Simulation summary

rhombohedral AlBAs2 (R3m, No. 160), constrained to the AlBP2 lattice | SevenNet-l3i5 (machine-learned potential) | bulk modulus B 119 GPa
rhombohedral ZrSn2N4 (R3m, No. 160) | GGA-PBEsol | bulk modulus B 186 GPa
orthorhombic Mg2Cd2SeTe3 (Pmmm, No. 47) | PET-OMat-S (machine-learned potential) | bulk modulus B 49 GPa
cubic vanadium nitride | GGA-PBE | bulk modulus B 315 GPa; vs experimental value: VN (Fm-3m): bulk modulus 268 GPa (single crystal, film, Voigt-Reuss-Hill average of measured single-crystal elastic constants)